Computed values

We ran HSE on KAgZn3O4 (space group Cm) (+1.6% biaxial strain in the (010) plane) and found that its cell length a is 12.18 angstrom, its b is 3.289 angstrom, its c-axis length is 8.606 angstrom, its ρ is 5.371 g/cc, its avg. NN distance rNN is 2.066 angstrom and its minimum first-shell distance around Ag is 2.221 angstrom. When KInO2 (space group P63/mmc) is calculated with HSE (remark: without LO-TO splitting), the ω_max(Γ) is 522 cm⁻¹. When CsScTe2 (space group Ama2) is calculated with r²SCAN, the GH is 2.94 GPa, the Young's modulus (Voigt–Reuss–Hill average) is 7.63 GPa, the Poisson's ratio from the Hill-averaged bulk and shear moduli is 0.297, the vL (polycrystal) is 1.689 km s⁻¹ and the speed of sound (shear waves, polycrystal) is 0.908 km s⁻¹. When cubic MgCa3O4 (space group P-43m) (in the MgCd3O4 lattice) is calculated with HSE, the lowest Γ-point phonon frequency excluding acoustic modes (imaginary reported as negative) is 154.3 cm⁻¹. We ran MACE-MPA-0 (machine-learned potential) on RbNaPH (space group P3m1) and found that its heat of formation is -0.36 eV per atom. We ran r²SCAN on monoclinic NaHSe (space group C2) and found that its average volume per atom is 25.0 Å3/atom. We ran r2SCAN+rVV10 on orthorhombic WRuCoPd (space group Pmmm) and found that its electronic DOS in a window of about ±0.2 eV centered on the Fermi energy is 0.557 states/eV per atom, its average band velocity magnitude at EF is 4.296 10⁵ m/s, its spin polarisation of the electronic states near the Fermi level is 11.25 % and its maximum local spin moment is 1.526 μB. We ran r²SCAN on tetragonal Cd4SbAsI2 (space group I-4) and found that its heat of formation is -0.42 eV per atom. We ran GGA-PBEsol on Sr4SSe3 (space group P4/mmm) and found that its calculated smallest direct gap is 2.056 eV. When fergusonite LaNbO4 is calculated with r²SCAN, the lowest Γ-point phonon frequency excluding acoustic modes (imaginary reported as negative) is 94.33 cm⁻¹, the direction-averaged optical dielectric constant is 4.420 and the orientationally averaged refractive index in the long-wavelength limit is 2.102. Measurements on LaNbO4 (C2/c) find a refractive index of 2.094 (fergusonite, single crystal, middle principal value). We ran BEEF-vdW on Cr3PtN (space group Pm-3m) (remark: not the ground state; doubtful) and found that its average volume per atom is 11.3 Å3/atom. We ran GGA-PBEsol on Mg3HgTe4 (space group Cmmm) and found that its average volume per atom is 26.5 Å3/atom. When trigonal BaSbAsO6 (space group P312) is calculated with DFT-LDA (remark: without LO-TO splitting), the ω_max(Γ) is 690 cm⁻¹. When tetragonal Sc4Au6LiCu (space group I4mm) is calculated with HSEsol, the calculated energy gap is 0.00 eV. When orthorhombic PbGe5C2 (space group Pmm2) is calculated with HISS+SOC, the electronic DOS in a window of about ±0.4 eV centered on the Fermi energy is 0.025 states/eV per atom. We ran PET-OMat-S (machine-learned potential) on orthorhombic CoPS (space group Pmn21) (ε = +2% along [100], all other strain components zero) (remark: without LO-TO splitting) and found that its ω_max(Γ) is 435 cm⁻¹. We ran HSE on trigonal AgAlS2 (space group P3m1) and found that its calculated energy gap is 2.86 eV. In experiments on AgAlS2 (chalcopyrite, I-42d), the band gap is 3.13 eV. When tetragonal Nb2S (space group P4/nmm) is calculated with DFT-LDA, the electronic DOS in a window of about ±0.4 eV centered on the Fermi energy is 0.602 states/eV per atom. When tetragonal NiAg4 (space group I4/m) is calculated with PET-OMat-S (machine-learned potential), the GH is 24.51 GPa, the Young's modulus (Voigt–Reuss–Hill average) is 68.05 GPa, the c11 is 129.0 GPa, the c12 is 79.09 GPa, the c13 is 95.80 GPa and the c33 is 114.8 GPa. We ran r²SCAN on A15 V3Pb (space group Pm-3n) and found that its electronic DOS in a window of about ±0.2 eV centered on the Fermi energy is 1.276 states/eV per atom. When Rb2SnF2Cl4 (space group C2/m) is calculated with HSE, the average volume per atom is 28.5 Å3/atom. We ran GGA-PBEsol on orthorhombic NbMo2 (space group Cmme) and found that its bulk modulus is 244 GPa. We ran mTASK on CdSiP2 (space group I-42d) (-1% biaxial strain in the (100) plane) and found that its calculated energy gap is 2.25 eV. Experiment gives unstrained CdSiP2 (I-42d) a band gap of 2.2 eV. When rhombohedral Nb4Se7S (space group R3m) is calculated with r2SCAN+D3(BJ)-ATM, the heat of formation is -1.03 eV per atom. We ran GGA-PBEsol on tetragonal SrMnIrP2 (space group I-4m2) and found that its lowest Γ-point phonon frequency excluding acoustic modes (imaginary reported as negative) is 102.8 cm⁻¹. We ran GGA-PBEsol on tetragonal NaLi3Te2 (space group P-4m2) and found that its hole effective mass (harmonic mean over directions) is 0.527 m_0, its GH is 13.74 GPa, its Young's modulus (Voigt–Reuss–Hill average) is 34.86 GPa, its c11 is 45.44 GPa and its c12 is 13.62 GPa. We ran PET-MAD-S 1.6 (machine-learned potential) on orthorhombic V3Ru (space group Immm) and found that its heat of formation is -0.31 eV per atom. We ran GGA-PBEsol on tetragonal Ba2Cu2CoO2S2 (space group I4/mmm) (at a pressure of 12 GPa) (remark: without LO-TO splitting) and found that its ω_max(Γ) is 604 cm⁻¹. When Hf2PbC MAX phase is calculated with GGA-PBEsol, the average volume per atom is 17.6 Å3/atom. We ran rSCAN on tetragonal Ni2GaAl (space group P4/mmm) and found that its electronic DOS in a window of about ±0.2 eV centered on the Fermi energy is 0.412 states/eV per atom, its average band velocity magnitude at EF is 7.233 10⁵ m/s and its ΔE relative to Fm-3m is -3.42 meV atom⁻¹. When monoclinic LaYTl2S4 (space group P2/m) (+1.6% (001) biaxial strain) is calculated with MACE-MPA-0 (machine-learned potential), the ΔE vs. the undeformed cell is 3.527 meV atom⁻¹ and the mean in-plane stress σ∥ (positive = tensile) is 1.231 GPa. We ran r²SCAN on TaAu (space group P4/mmm) and found that its cell length a is 2.889 angstrom, its c-axis length is 4.148 angstrom, its ρ is 18.13 g/cc, its avg. NN distance rNN is 2.889 angstrom and its Au–neighbour distance averaged over the 12 closest atoms is 2.903 angstrom.